Computed values

GdYIn2O6 (Cm) | GGA-PBE | average volume per atom 14.7 Å³ per atom
TaWGe2Si2 (C2/m, monoclinic) | PET-OMAD-S (machine-learned potential) | average volume per atom 14.6 Å³ per atom
Mg2CdCl6 (P-31m, trigonal) | vdW-DF-C09 | average volume per atom 22.7 Å³ per atom
ZnWO4 (zinc tungstate) (P2/c, monoclinic) | GGA-PBE | average volume per atom 11.4 Å³ per atom; vs measured: volume 11.03 Å³/atom (diffraction)